LDA predicts that ordered Mg0.5Zn0.5O (space group R-3m) has a mean atomic volume of 9 Å³/atom. r2SCAN predicts that Ce2Rh (space group R-3m) has a mean atomic volume of 24 Å³/atom. MACE-MPA-0 (machine-learned potential) gives Ba2IrO4 (space group I4/mmm) (-1% [110] uniaxial strain) a mean atomic volume of 16 Å³/atom. PBEsol gives ScGa3InN5 (space group Imm2) a mean atomic volume of 10 Å³/atom. r2SCAN predicts that Na2HOBr (space group P21/m) has a mean atomic volume of 17 Å³/atom. r2SCAN gives Cu2TlGaSe4 (space group I-4) a mean atomic volume of 24 Å³/atom. Experimentally, CaAl2O4 (P21/c) has a volume of 12.76 Å³/atom (diffraction). r2SCAN predicts that CF-type CaAl2O4 has a mean atomic volume of 9 Å³/atom. HSE06 predicts that Ti2RuZn (space group P4/mmm) (+2% [001] uniaxial strain) has a mean atomic volume of 15 Å³/atom. In experiments on MnPd (P4/mmm), the volume is 14.84 Å³/atom (diffraction). PET-OMat-S (machine-learned potential) predicts that L10 MnPd (space group P4/mmm) (remark: doubtful: it relaxed to a cell whose proportions differ from the given one's by over 8%) has a mean atomic volume of 15 Å³/atom. r2SCAN predicts that La4RuCu (space group Cmmm) has a mean atomic volume of 33 Å³/atom. HSE06 predicts that Sr3CaF8 (space group I4/mmm) has a mean atomic volume of 16 Å³/atom. LDA predicts that SnGeSi4 (space group P3m1) has a mean atomic volume of 22 Å³/atom. HISS predicts that Al2Ga2P2AsSb (space group Pmm2) has a mean atomic volume of 23 Å³/atom. vdW-DF3-opt1 gives SrLa2Hg3 (space group P4/mmm) a mean atomic volume of 29 Å³/atom. PET-OMat-S (machine-learned potential) gives ordered Ba0.75Ca0.25Se (space group P4/mmm) (-1.5% [110] uniaxial strain) a mean atomic volume of 35 Å³/atom. HSE06 predicts that Nb3C2 (space group P-3m1) has a mean atomic volume of 13 Å³/atom. HSE12s+SOC gives ZrZnPb2 (space group P4/mmm) (at 1.5 gigapascals) a mean atomic volume of 22 Å³/atom. Experiment gives SnO2 (P42/mnm) a volume of 11.97 Å³/atom (diffraction). SCAN+rVV10 predicts that anatase-type SnO2 has a mean atomic volume of 14 Å³/atom. Experiment gives KZnF3 (Pm-3m) a volume of 13.29 Å³/atom (diffraction). TM predicts that perovskite KZnF3 (space group Pm-3m) has a mean atomic volume of 13 Å³/atom. vdW-DF-cx gives Ca2AgSi (space group Fm-3m) a mean atomic volume of 23 Å³/atom. PET-OMat-S (machine-learned potential) gives AgZn3InS5 (space group P1) (at 3 GPa) a mean atomic volume of 21 Å³/atom. r2SCAN+SOC predicts that Ti3NbN (space group Pm-3m) has a mean atomic volume of 14 Å³/atom. r2SCAN+D3(BJ) predicts that V2MoTe6 (space group C2/m) has a mean atomic volume of 25 Å³/atom. rVV10 predicts that CrGa2S4 (space group P-3m1) ((0001) biaxial strain, ε = +0.75%) has a mean atomic volume of 21 Å³/atom. GFN1-xTB (tight binding) gives Ga2Al3As4Bi (space group R3m) a mean atomic volume of 25 Å³/atom. HSE06 gives K2Ca2I5Br (space group P1) a mean atomic volume of 45 Å³/atom. LDA predicts that Ca2Al2Se5 (space group P-3m1) has a mean atomic volume of 25 Å³/atom. HSE06 gives BaAlCuAs2 (space group I-4m2) a mean atomic volume of 22 Å³/atom. OFR2 gives LuWF6 (space group Fm-3m) a mean atomic volume of 18 Å³/atom. SCAN predicts that La3NiAl5 (space group P-62m) has a mean atomic volume of 23 Å³/atom. PBEsol predicts that Ru2RhAl3 (space group Cmmm) has a mean atomic volume of 13 Å³/atom. As measured, Au3Cu (Pm-3m) has a volume of 15.58 Å³/atom (diffraction). r2SCAN gives Au3Cu (space group P4/mmm) a mean atomic volume of 16 Å³/atom.